formula, space group, system, theory, remark, mean atomic volume [Å³ per atom], experiment
HgMgO2, P3m1, -, PET-OMat-S (machine-learned potential), -, 15, -
AgLaPbSb, P4/nmm, biaxially strained by +3% in the (110) plane, LDA, -, 27, -
Hg4S3Te, P3m1, -, r2SCAN+D3(BJ), -, 28, -
TaVO5, Pm, at 20 GPa, PET-OMAD-S (machine-learned potential), -, 10, TaVO5 (Pnma) at ambient pressure: volume = 16.19 Å³/atom (diffraction)
open-framework elemental silicon (Si24), Cmcm, biaxially strained by -2.25% in the (001) plane, SCC-DFTB (tight binding), -, 21, "unstrained Si (Fd-3m): volume = 20.02 Å³/atom (298 K, diffraction)"
alpha-trisilicon tetranitride, P31c, -, PBE, -, 11, volume = 10.49 Å³/atom (diffraction)
BGaP2, R3m, -, r²SCAN, -, 16, -
alpha-tungsten hemicarbide, P-3m1, -, MACE-MPA-0 (machine-learned potential), -, 13, -
PdS2Sn, Imma, -, PBEsol, -, 21, -
Al6Co2Pt, P4/mmm, -, EAM (force field), -, 17, -
AlN2Zr, P-3m1, -, PET-OMat-S (machine-learned potential), -, 11, -
BiSbSe2Te, R3m, biaxially strained by -1.5% in the (0001) plane, r2SCAN+D3(BJ), -, 29, -
fluorite-type magnesium difluoride, -, -, PBEsol, -, 10, MgF2 (P42/mnm): volume = 10.88 Å³/atom (diffraction)
In2PSb, R-3m, -, PET-OMat-S (machine-learned potential), -, 25, -
BiFe2P, P-6m2, at p = 5 GPa, PBE, doubtful, 15, -
HfO6TiV, P3m1, at p = 10 GPa, CHGNet 0.3.0 (machine-learned potential), -, 9, -
bcc elemental chromium, -, -, LDA, doubtful, 11, volume = 11.99 Å³/atom (diffraction)
MoN5Nb2Ti2, Cm, biaxially strained by +2.4% in the (001) plane, PET-OMAD-S (machine-learned potential), -, 10, -
Al3AsNP, P3m1, biaxially strained by -2.4% in the (0001) plane, PBEsol, -, 17, -
AuMgZn2, Fm-3m, -, PET-OMat-S (machine-learned potential), -, 16, -
CGe3Si4, Amm2, uniaxial strain ε = -0.5% along [010], MACE-MPA-0 (machine-learned potential), -, 19, -
C2TaTi, R-3m, biaxially strained by -0.5% in the (0001) plane, SevenNet-0 (machine-learned potential), -, 11, -
Ir2MgO4, Fd-3m, biaxially strained by +1% in the (001) plane, PBEsol, -, 12, -
AlGaNSb, R3m, at p = 8 GPa, PBE+D4, -, 16, -